r2SCAN predicts that Ga4Se4TeS [Pmm2, #25] (periodic 2/2 multilayer) has a mean atomic volume of 28.3 A^3/atom. r2SCAN predicts that HfIr [P4/mmm, #123] has a unit-cell edge length a of 3.078 angstrom, a cell length c of 3.628 angstrom, a crystallographic density D_x of 17.91 g/cm³, an average nearest-neighbor distance of 2.833 angstrom and an average nearest-neighbor distance around Hf (CN = 12) of 2.915 angstrom. r2SCAN gives MoCo3Pt4 [I4/mmm] a net magnetic moment μ of 0.87 μ_B/atom. HSE06 predicts that V4C2SnGe [P-6m2] (1 + 1 superlattice) has a DOS within ~0.4 eV of E_F of 0.494 states/eV per atom. MACE-MPA-0 (machine-learned potential) predicts that CrRu2ZnGa [Pmmn, #59] (periodic 2/2 multilayer) has a mean atomic volume of 13.7 A^3/atom. HSE06 gives ZrTiSi2O8 [Pmma, #51] (periodic 2/2 multilayer) an electron effective mass m* of 2.81 m0. PBEsol gives ZnGa2Se4 (zinc gallium selenide) [P-42m, #111] a hole effective mass m_h* harmonically averaged over directions of 0.573 m0. MACE-MPA-0 (machine-learned potential) predicts that Cu3Au-type SnNi3 has an E_f of -0.18 eV per atom. In experiments on SnNi3 (LT, P63/mmc), the formation enthalpy is -93.8 kJ/mol (298 K). PET-OMat-S (machine-learned potential) gives ZrScCu2Si2 [P2_1/m, #11] (periodic 1/1 multilayer) an E_f of -0.66 eV per atom. r2SCAN gives HfPd [P4/nmm, #129] an E_f of -0.64 eV per atom. As measured, HfPd (Cmcm) has a formation enthalpy of -134.8 kJ/mol (high-temperature mixing calorimetry at 1400 K). PBEsol predicts that LiSmSe2 [R-3m] has a DOS within ~0.4 eV of E_F of 1.925 states/eV per atom, a spin polarisation near the Fermi level of 96.37 % and a highest spin magnetic moment among all atomic sites of 5.204 Bohr magnetons. r2SCAN gives RhAuCd2In2 [P4mm, #99] (periodic 3/3 multilayer) a crystallographic density D_x of 9.431 g/cm³, an average nearest-neighbor distance of 2.744 angstrom, a unit-cell edge length a of 4.507 angstrom, a cell length c of 19.61 angstrom, an average nearest-neighbor distance around In (CN = 10) of 3.042 angstrom and an average nearest-neighbor distance around Cd (CN = 10) of 3.043 angstrom.